Computed values

According to DFT-r2SCAN, antiperovskite PtMn₃N in Pm3̄m (remark: not the ground state; without LO-TO splitting) has a highest Γ-point phonon frequency of 599 cm^-1.
According to MACE-MPA-0 (machine-learned potential), Au₃CuAg₄P₄ in I4̄2m (remark: without LO-TO splitting) has a highest Γ-point phonon frequency of 272 cm^-1.
At the DFT-HSE06 level, NbTaGe in Fmmm (-1% uniaxial strain parallel to [001]) (remark: without LO-TO splitting) shows a highest Γ-point phonon frequency of 315 cm^-1.
At the DFT-PBEsol level, Cu₄AgTi in F4̄3m (+3% [001]/[110] shear strain) (remark: without LO-TO splitting) shows a highest Γ-point phonon frequency of 369 cm^-1.
At the DFT-PBEsol level, Cd4SnSe5 in I4/mmm (on the lattice of Cd4SnS5) (remark: without LO-TO splitting) shows a highest Γ-point phonon frequency of 212 cm^-1.
According to DFT-PBEsol, CaCsP in P4/nmm (under 8 GPa pressure) (remark: without LO-TO splitting) has a highest Γ-point phonon frequency of 314 cm^-1.
Measurements on NbInO4 (P2/c) find a highest zone-centre phonon of 817 cm⁻¹ (powder, Raman spectroscopy). At the DFT-PBEsol level, NbInO₄ in P2₁2₁2 (remark: without LO-TO splitting) shows a highest Γ-point phonon frequency of 792 cm^-1.
At the optB88-vdW level, Cu₃NiMg₂ in R3̄m (remark: without LO-TO splitting) shows a highest Γ-point phonon frequency of 325 cm^-1.
At the BEEF-vdW level, H₂Hg₂O₃ in P3̄m1 (at the lattice parameters of H₂Cd₂O₃) (remark: without LO-TO splitting) shows a highest Γ-point phonon frequency of 3732 cm^-1.
At the DFT-r2SCAN level, Al2SbAs in P4/mmm (+2.4% uniaxial strain along [110]) (remark: without LO-TO splitting) shows a highest Γ-point phonon frequency of 284 cm^-1.
At the DFT-PBEsol level, Ga₃AsSb₂ in P3̄m1 (remark: without LO-TO splitting) shows a highest Γ-point phonon frequency of 151 cm^-1.
At the MACE-MPA-0 (machine-learned potential) level, NiRh₂ScB in P4/mmm (remark: without LO-TO splitting) shows a highest Γ-point phonon frequency of 534 cm^-1.
According to SevenNet-l3i5 (machine-learned potential), Hg4SSe2Te in Cmmm (on the lattice of Eu4SSe2Te) (remark: without LO-TO splitting) has a highest Γ-point phonon frequency of 118 cm^-1.
At the DFT-PBEsol level, VPd2Zn in P4/mmm (remark: without LO-TO splitting) shows a highest Γ-point phonon frequency of 275 cm^-1.
At the r2SCAN+D3(BJ) level, Sn₂HfS₆ in P3̄m1 (at the lattice parameters of HfSn₂Se₆) (remark: without LO-TO splitting) shows a highest Γ-point phonon frequency of 333 cm^-1.
Experiment gives GaAs (F-43m) a highest zone-centre phonon of 269.1 cm⁻¹ (polycrystal, 295 K, micro-Raman). According to GFN1-xTB (tight binding), SC16 GaAs (remark: without LO-TO splitting) has a highest Γ-point phonon frequency of 230 cm^-1.